First-principles data

Task: estimate the HLE16 result for Rb2FrI2Br [Cm, no. 8].
Answer: electron effective mass m* 0.47 m_e

Task: estimate the LDA+U result for the copper silver cobalt bromide CuAgCoBr4 [I-4, no. 82] (+3% uniaxial strain along [110], other dimensions held).
Answer: theoretical band gap 1.8 eV

Task: estimate the DFT-r2SCAN result for TaMoB2 [Amm2].
Answer: volume per atom 11 Å³/atom

Q: What does SevenNet-0 (machine-learned potential) give for SnSi3CGe3 [P3m1, no. 156]?
A: The VRH shear modulus G is 32.27 GPa, the Hill-averaged Young's modulus is 85.13 GPa, the elastic stiffness constant C11 is 117.2 GPa, the elastic stiffness constant C12 is 60.00 GPa, the elastic stiffness constant C13 is 52.51 GPa and the elastic stiffness constant C33 is 142.1 GPa.

Task: estimate the DFT-PBEsol result for the Pt-Ga compound Pt3Ga [Pm-3m, no. 221] (on the lattice of Pt3Sn).
Answer: density of states within about 0.2 eV of the Fermi energy 0.739 states/eV per atom and mean Fermi velocity ⟨v_F⟩ 3.237 10⁵ m/s

Q: What does DFT-r2SCAN give for the tantalum silicide Ta2Si [I4/mcm, no. 140] (-2.4% biaxial strain in the (110) plane)?
A: The out-of-plane strain normal to (110) is 1.736 %.

Q: What does DFT-PBEsol give for the erbium iridium silicide ErIrSi3 [I4mm, no. 107]?
A: The net magnetization is 0.5 μB/atom.

Experiment gives unstrained Sb2Te3 (rhombohedral, R-3m) a highest zone-centre phonon of 165 cm⁻¹ (Raman spectroscopy).
Task: estimate the rVV10 result for rhombohedral Sb2Te3 [R-3m, no. 166] (+3.6% shear strain between [1-100] and [11-20]) (remark: without LO-TO splitting).
Answer: ω_max(Γ) 155 1/cm

Task: estimate the DFT-HSE06 result for HfTiNbGa [P4mm] (remark: without LO-TO splitting).
Answer: ω_max(Γ) 258 1/cm

Task: estimate the DFT (LDA) result for Sr3Mg3As4P2 [P-62m, no. 189] (remark: doubtful: it includes the strain energy of another functional's geometry).
Answer: formation energy from the elements -0.8 eV per atom

Q: What does PBEsol+SOC give for hexagonal Gd2O3 [P-3m1] (-1.2% biaxial strain in the (10-10) plane)?
A: The net magnetization is 2.8 μB/atom.

Task: estimate the DFT-r2SCAN result for Li4SrSb2 [R-3m] (+4.5% shear strain between [1-100] and [0001]) (remark: without LO-TO splitting).
Answer: ω_max(Γ) 393 1/cm

Q: What does r2SCAN+SOC give for the Zr-In-Zn compound Zr3In2Zn [P4/mmm, no. 123]?
A: The volume per atom is 21 Å³/atom.

Q: What does DFT-HSE06 give for the Ca-Mg-Cu-Ag compound Ca3MgCuAg [I4/mmm, no. 139]?
A: The bulk elastic modulus is 30 GPa.

Task: estimate the DFT-r2SCAN result for TiTaNbMo3 [Cmm2].
Answer: e-ph coupling constant 0.612 and electron mean free path at room temperature 5.678 nm

When Ga0.8In0.2As (alloy, F-43m) is measured, the band gap is 1.13 eV (film, 300 K, direct, epitaxial single crystal on (100) GaAs, n = 1e17 to 1e18 cm-3, electroreflectance).
Task: estimate the SOGGA11-X result for the indium gallium arsenide InGa4As5 [I-4m2, no. 119] (on the lattice of InGa4P5).
Answer: theoretical lowest direct bandgap 3.509 eV

In experiments on unstrained Ag3AuSe2 (I4132), the band gap is 0.9 eV (powder, diffuse reflectance).
Task: estimate the r2SCAN-L result for the silver gold selenide Ag3AuSe2 [R32, no. 155] (+1% uniaxial strain along [11-20]) (remark: doubtful: the gap is so narrow that the bands may be crossed or inverted).
Answer: theoretical lowest direct bandgap 0.550 eV

Task: estimate the DFT-r2SCAN result for Nb3IrPt2 [P4/mmm].
Answer: formation energy from the elements -0.7 eV per atom

Q: What does DFT-HSE06 give for the strontium platinum hydride Sr2PtH4 [I4/mmm, no. 139]?
A: The formation energy from the elements is -0.7 eV per atom.

Q: What does DFT-PBEsol give for the indium aluminum gallium selenide In2AlGaSe6 [P1, no. 1]?
A: The volume per atom is 27 Å³/atom.

Task: estimate the DFT-r2SCAN result for the Hf-Fe-Co-Al compound Hf2FeCoAl8 [I4/mmm, no. 139].
Answer: net magnetization 0.1 μB/atom

Q: What does MACE-MPA-0 (machine-learned potential) give for ScNa2PS4 [P2/m, no. 10]?
A: The lowest zone-centre optic mode frequency (negative when imaginary) is -206.6 1/cm.

Task: estimate the DFT-r2SCAN result for Cu2Ga2Ge [P-3m1].
Answer: density of states within about 0.2 eV of the Fermi energy 0.328 states/eV per atom, directionally averaged bare plasma frequency 7.491 eV, ω_p (basal plane) 7.486 eV, c-axis Drude plasma frequency 7.501 eV, ρ_0λ averaged over transport directions 9.406 10⁻¹⁶ Ω m² and basal-plane ρλ 9.560 10⁻¹⁶ Ω m²

Q: What does MACE-MPA-0 (machine-learned potential) give for the Mo-Cu-Ni compound MoCu2Ni [P4/mmm, no. 123] (remark: doubtful: it relaxed to a cell whose proportions differ from the given one's by over 8%)?
A: The VRH shear modulus G is 37.67 GPa, the Hill-averaged Young's modulus is 104.6 GPa, the elastic stiffness constant C11 is 192.8 GPa, the elastic stiffness constant C12 is 171.5 GPa, the elastic stiffness constant C13 is 131.1 GPa and the elastic stiffness constant C33 is 172.0 GPa.